Calculations on Na substituting for K in CsK2ScP2O8 (P-3m1) (1 in 4) with DFT (PBEsol) yield a calculated largest energy gap near the Fermi level of 4.272 eV and a calculated energy separation between the highest filled and lowest empty states of 4.272 eV.

Calculations on Rh on the Sn site in SrSnO₃ (strontium stannate) (Imma, No. 74) (25% Rh doping) with mBJ (remark: doubtful) yield a calculated largest energy gap near the Fermi level of 0.848 eV. In the lab, undoped SrSnO3 (perovskite, Pnma) shows an optical gap of 4.06 eV.

With PBE0-1/3, we obtain for P on the C site (site 4 of 8) in TiSi₃C₄ (P3m1, No. 156) (12.5% P doping) (remark: doubtful: the moment doesn't fit the electron count, so bands are partly filled on this k-mesh) a calculated largest energy gap near the Fermi level of 0.977 eV, a calculated energy separation between the highest filled and lowest empty states of 0.000 eV, a total spin magnetic moment of the cell of 0.519 Bohr magnetons and a max. atomic spin moment ms of 0.132 Bohr magnetons.

Calculations on neutral Zn on the Cd site in CdZn₂S₃ (Imm2, No. 44) (cell size N_atoms = 30) with DD-PBE0 yield a calculated largest energy gap near the Fermi level of 2.969 eV and a calculated energy separation between the highest filled and lowest empty states of 2.969 eV.

Calculations on Ge on the Al site in MgInAlSe₄ (I-4, No. 82) (substituted fraction x = 1/8) with HSE06 hybrid DFT yield a calculated largest energy gap near the Fermi level of 1.749 eV, a calculated energy separation between the highest filled and lowest empty states of 0.652 eV, a total spin magnetic moment of the cell of 1 Bohr magnetons and a max. atomic spin moment ms of 0.152 Bohr magnetons.

Calculations on the neutral Te self-interstitial in K₂Cd₂STe₂ (C2/m, No. 12) (cell size N_atoms = 28) with HSE06 hybrid DFT yield a calculated largest energy gap near the Fermi level of 1.854 eV and a calculated energy separation between the highest filled and lowest empty states of 1.854 eV.

With r²SCAN+rVV10, we obtain for Al on the Pb site (next to 5 S and 1 Se) in Pb₃S₂Se (P4/mmm, No. 123) (substituted fraction x = 1/12) (remark: doubtful: the cells may differ in a second way, such as a distortion that only some of them made, so their differences needn't come from the stated change) a calculated largest energy gap near the Fermi level of 0.768 eV and a calculated energy separation between the highest filled and lowest empty states of 0.000 eV.

With HSE06 hybrid DFT, we obtain for S on the Br site in a sheet of LaBrI₂ (substituted fraction x = 1/8) a calculated largest energy gap near the Fermi level of 2.162 eV, a calculated energy separation between the highest filled and lowest empty states of 1.427 eV and a total spin magnetic moment of the cell of 1 Bohr magnetons.

Calculations on Al7As4Sb3 (Cm) with rSCAN yield a calculated largest energy gap near the Fermi level of 1.075 eV and a calculated energy separation between the highest filled and lowest empty states of 1.075 eV. Measurements on Al7As4Sb3 (alloy, F-43m) find a band gap of 1.64 eV (film, photocurrent spectrum).

Calculations on ordered KSbSe₀.₅Te₁.₅ (P1, No. 1) with HSE06 hybrid DFT yield a calculated largest energy gap near the Fermi level of 1.341 eV and a calculated energy separation between the highest filled and lowest empty states of 1.341 eV.

Calculations on ordered GeS₀.₂₅Te₀.₇₅ (Cm, No. 8) with HSE06 hybrid DFT yield a calculated largest energy gap near the Fermi level of 0.542 eV and a calculated energy separation between the highest filled and lowest empty states of 0.542 eV.

With HSE06 hybrid DFT, we obtain for K on the Sr site in SrLa₂SnO₆ (R-3, No. 148) (substituted fraction x = 1/4) a calculated largest energy gap near the Fermi level of 5.337 eV and a calculated energy separation between the highest filled and lowest empty states of 0.000 eV.

Calculations on TlGeSbBr6 (P312) with GW (G₀W₀@r²SCAN) yield a calculated largest energy gap near the Fermi level of 3.131 eV and a calculated energy separation between the highest filled and lowest empty states of 3.131 eV.

Calculations on AlB3P3As (Pm) with HSE06 hybrid DFT yield a calculated largest energy gap near the Fermi level of 0.959 eV and a calculated energy separation between the highest filled and lowest empty states of 0.959 eV.

With HSE06 hybrid DFT, we obtain for As on the Al site in 3R-cuprous aluminate (substituted fraction x = 1/7) a calculated largest energy gap near the Fermi level of 3.494 eV and a calculated energy separation between the highest filled and lowest empty states of 3.494 eV.

Calculations on LaH6P3O12 (P3) with DSH yield a calculated largest energy gap near the Fermi level of 10.02 eV and a calculated energy separation between the highest filled and lowest empty states of 10.02 eV.